At the DFT-HSE06 level, Yb3Ag2HgGe3 [Amm2] shows an energy of formation of -0.45 eV per atom. According to DFT-HSE06, SnGeSi7C3 [Cm] (remark: doubtful: it includes the strain energy of another functional's geometry) has an energy of formation of 0.41 eV per atom. According to r2SCAN+D3(BJ)-ATM, Sr2BaCa3N2Sb2 [Fmmm] has an energy of formation of -1.19 eV per atom. According to DFT-PBEsol, SrPtPoO6 [P312] has an energy of formation of -1.31 eV per atom. At the DFT-PBEsol level, YMnFeSi2 [I-4m2] shows an energy of formation of -0.72 eV per atom. According to HSE06+D3(BJ), BaBi2F12 [P-1] (remark: doubtful: it includes the strain energy of another functional's geometry) has an energy of formation of -2.36 eV per atom. According to DFT-PBEsol, Sc12Ga2AlZn [Imm2] has an energy of formation of -0.28 eV per atom. At the DFT-PBEsol level, Pr2Ni2ON3 [Fmmm] shows an energy of formation of -1.24 eV per atom. According to DFT-HSE06, MgMnSi [P4/nmm] (remark: doubtful: it includes the strain energy of another functional's geometry) has an energy of formation of 0.01 eV per atom. According to SevenNet-l3i5+D3(BJ) (machine-learned potential), Mg2ZnO3 [P2/m] has an energy of formation of -2.35 eV per atom. At the PET-MAD-S 1.6 (machine-learned potential) level, LaPtSiGe [Amm2] shows an energy of formation of -1.04 eV per atom. According to DFT (LDA), Ir4Al [I4/m] (remark: doubtful: it includes the strain energy of another functional's geometry) has an energy of formation of -0.28 eV per atom. At the BEEF-vdW level, SrScAs [I4/mmm] (remark: doubtful: it includes the strain energy of another functional's geometry) shows an energy of formation of -0.90 eV per atom. At the PET-OMat-S (machine-learned potential) level, RbMnVBr6 [P312] shows an energy of formation of -1.21 eV per atom. According to DFT-r2SCAN, CaZrV2O8 [I-4m2] has an energy of formation of -3.10 eV per atom. At the PET-MAD-S 1.6 (machine-learned potential) level, TaMoS3Te [P2/m] (remark: doubtful: it includes the strain energy of another functional's geometry) shows an energy of formation of -0.91 eV per atom. At the MACE-MPA-0 (machine-learned potential) level, IrCuO4 [I41md] shows an energy of formation of -0.75 eV per atom. At the vdW-DF-cx level, Ti3CrCN3 [R3m] (remark: doubtful: it includes the strain energy of another functional's geometry) shows an energy of formation of -1.38 eV per atom. According to DFT-r2SCAN, Ti2VSi6 [C222] has an energy of formation of -0.50 eV per atom. According to DFT-r2SCAN, Sr2Au2PAs [P-6m2] has an energy of formation of -1.05 eV per atom. According to DFT-r2SCAN, B2 TiRu [Pm-3m] has an energy of formation of -0.85 eV per atom. Measurements on TiRu (Pm-3m) find a formation enthalpy of -154 kJ/mol (by calorimetry). According to DFT (LDA), Cu3GaAl2Se6 [C2] (remark: doubtful: it includes the strain energy of another functional's geometry) has an energy of formation of -0.51 eV per atom. According to DFT-r2SCAN, Sc4In4Te7Se [R3m] has an energy of formation of -1.03 eV per atom. According to DFT-PBEsol, PtNi2Si3 [R3m] has an energy of formation of -0.46 eV per atom.